First-principles data

ZrTi3Si4 (space group Pm)
functional: PET-OMAD-S (machine-learned potential)
bulk modulus: 143 GPa

WMo3C4 (space group Pmm2)
functional: SevenNet-0 (machine-learned potential)
bulk modulus: 361 GPa

tetragonal ordered InAs0.5Sb0.5 (space group P-4m2, No. 115)
functional: revPBE
bulk modulus: 39 GPa

monoclinic barium selenite (space group P21/m, No. 11), cell parameters taken from SrSeO3
functional: PET-MAD-S 1.6 (machine-learned potential)
bulk modulus: 95 GPa

antiperovskite Ca3PbO (space group Pm-3m)
functional: PBE+D3(BJ)
bulk modulus: 54 GPa

rutile tin dioxide
functional: rigid-ion Morse (force field)
bulk modulus: 214 GPa
lab value: bulk modulus = 212.3 GPa (single crystal, 298 K, ultrasonic pulse superposition)

trigonal GaAl2As3 (space group P3m1, No. 156)
functional: SevenNet-0 (machine-learned potential)
bulk modulus: 65 GPa

YReFe2Si2 (space group Cmmm)
functional: PET-OMat-S (machine-learned potential)
bulk modulus: 150 GPa

Heusler Co2MnGa
functional: r2SCAN
bulk modulus: 186 GPa

rock-salt hafnium nitride (space group Fm-3m, No. 225)
functional: optB88-vdW
bulk modulus: 276 GPa
lab value: bulk modulus = 260 GPa

CdI2-type tin diselenide
functional: LDA
bulk modulus: 42 GPa

monoclinic WMo2N3 (space group C2/m, No. 12)
functional: SevenNet-0 (machine-learned potential)
bulk modulus: 364 GPa

cubic Sr2InPO6 (space group Fm-3m, No. 225)
functional: PBEsol
bulk modulus: 176 GPa

cubic aluminum nitride (space group F-43m, No. 216)
functional: PBEsol
bulk modulus: 202 GPa
lab value: AlN (wurtzite, P63mc): bulk modulus = 210 GPa (derived from measured elastic constants)

orthorhombic CoFeB2 (space group Amm2, No. 38)
functional: SevenNet-l3i5 (machine-learned potential)
bulk modulus: 278 GPa

tetragonal W3ReO12 (space group P4/mmm, No. 123)
functional: SevenNet-l3i5 (machine-learned potential)
bulk modulus: 225 GPa